DFT results

Q: What does PBEsol+DMFT give for cobalt metaborate (CoB2O4) (C2/c, no. 15) (remark: not the ground state)?
A: The largest persistent d-electron local moment in the paramagnet is 2.887 μB and the largest equal-time local magnetic moment of any d shell is 2.906 μB.

Task: estimate the HISS result for RbCdIrBr6 (P312, no. 149) (remark: doubtful).
Answer: electron effective mass m* 4.04 mₑ

Task: estimate the DFT-PBEsol result for InB3P3Sb (R3m, no. 160).
Answer: compression modulus 101 GPa

Task: estimate the MACE-MPA-0 (machine-learned potential) result for NaLa2AgTe4 (P2/m).
Answer: min. optical phonon freq. at Γ (imag. as negative) -40.14 cm-1

Task: estimate the PET-OMat-S (machine-learned potential) result for SrCa2LaNi (P4/mmm, no. 123).
Answer: single-crystal elastic constant C44 15.89 GPa, νH 0.263, longitudinal sound speed in the polycrystalline material 3.595 km s⁻¹, transverse wave speed cT in a polycrystalline solid 2.039 km s⁻¹ and θD from elastic constants 203.9 K

Task: estimate the DFT (LDA) result for CdGaSn2 (P4/mmm, no. 123) (remark: doubtful).
Answer: electronic density of states near the Fermi level (within about 0.2 eV) 0.444 states/eV per atom and average band velocity magnitude at EF 10.95 10⁵ m/s

Q: What does DFT-r2SCAN give for Ta2P3 (P-6m2) (on the lattice of Mo2P3)?
A: The resistivity ρ at 300 K is 78.6 micro-ohm cm.

Task: estimate the SevenNet-0+D3(BJ) (machine-learned potential) result for BeHg3S2Se2 (Fmm2) (+2% biaxial strain in the (001) plane, other dimensions held) (remark: without LO-TO splitting).
Answer: highest optical phonon frequency at Γ 484 cm-1

Task: estimate the DFT-HSE06 result for barium nickelate (BaNiO3) (P63mc, no. 186) (uniaxial [11-20] strain of +1.5%).
Answer: theoretical lowest direct bandgap 3.264 eV

Q: What does DFT-r2SCAN give for ordered Hf0.5Ti0.5S2 (Pmn21, no. 31)?
A: The harmonic mean of the directional hole effective masses is 0.918 mₑ.

Q: What does DFT-HSE06 give for stannite CZTS (uniaxial [100] strain of +1.5%)?
A: The average volume per atom is 20.3 Å³ per atom.
Measurements on unstrained Cu2ZnSnS4 (I-4) find a volume of 20.02 Å³/atom (293 K, diffraction).

Q: What does DFT-r2SCAN give for AlSiP (P3m1)?
A: The cell length a is 3.860 Å, the c-axis lattice parameter is 9.520 Å, the density is 2.326 g/cc, the ⟨dNN⟩ is 2.335 Å, the shortest Al–neighbor distance in the first coordination shell is 2.349 Å and the distance from Al to its farthest first-shell neighbor is 2.474 Å.

Q: What does DFT-r2SCAN give for CuAuAg4 (C2/m, no. 12)?
A: The average volume per atom is 16.4 Å³ per atom.

Task: estimate the DFT-PBEsol result for Nb4MoN5 (Amm2).
Answer: compression modulus 347 GPa

Q: What does DFT-HSE06 give for Y3PtZn2 (P-3m1, no. 164)?
A: The average volume per atom is 22.2 Å³ per atom.

Task: estimate the DFT-PBEsol result for LaNi2P2 (I4/mmm, no. 139).
Answer: resistivity ρ at 300 K 23.2 micro-ohm cm
In experiments on LaNi2P2 (I4/mmm), the resistivity is 152 μΩ cm (polycrystal, 300 K, four-probe ac).

Task: estimate the DFT-r2SCAN result for germania (GeO2) (Pbca, no. 61) (using the TiO2 cell parameters).
Answer: min. optical phonon freq. at Γ (imag. as negative) 125.1 cm-1, mean high-frequency relative permittivity 4.394 and static refractive index n(0) averaged over directions 2.096
Experiment gives unstrained GeO2 (P42/mnm) an electronic permittivity of 4.1 (in the basal plane). Experiment gives unstrained GeO2 (amorphous) a refractive index of 1.571.

Task: estimate the DFT-PBEsol result for HfGe2 (Cmcm) (-1% uniaxial strain along [001]).
Answer: average volume per atom 17.3 Å³ per atom
In experiments on unstrained HfGe2 (Cmcm), the volume is 18.03 Å³/atom (diffraction).

Task: estimate the MS1 result for β-tin ((100) in-plane biaxial strain of +2.4%, no out-of-plane cell relaxation).
Answer: electronic density of states near the Fermi level (within about 0.2 eV) 0.481 states/eV per atom, average band velocity magnitude at EF 12.69 10⁵ m/s, E_strained − E_unstrained 9.111 meV atom⁻¹ and mean in-plane stress σ∥ (positive = tensile) 2.289 GPa

Task: estimate the DFT (LDA) result for palladium silicide (Pd2Si) (P4/nmm, no. 129).
Answer: theoretical band-gap energy 0.00 eV
Measurements on Pd2Si (P-62m) find a band gap of 0 eV (a metal, no gap).

Task: estimate the PET-OMat-S (machine-learned potential) result for LaCoZn (P-6m2, no. 187).
Answer: heat of formation -0.15 eV/atom

Q: What does PET-OMAD-S (machine-learned potential) give for MgCd3Hg2Se6 (P3m1)?
A: The single-crystal elastic constant C44 is 11.28 GPa, the νH is 0.380, the longitudinal sound speed in the polycrystalline material is 3.316 km s⁻¹, the transverse wave speed cT in a polycrystalline solid is 1.461 km s⁻¹ and the θD from elastic constants is 161.6 K.

Q: What does DFT-r2SCAN give for Pt2Si (I4/mmm) (+2.4% biaxial strain in the (100) plane, other dimensions held)?
A: The ⟨dNN⟩ is 2.497 Å, the shortest Si–neighbor distance in the first coordination shell is 2.497 Å and the distance from Si to its farthest first-shell neighbor is 2.527 Å.

Q: What does SevenNet-l3i5 (machine-learned potential) give for CaAu2AgZn2 (P-3m1)?
A: The average volume per atom is 19.5 Å³ per atom.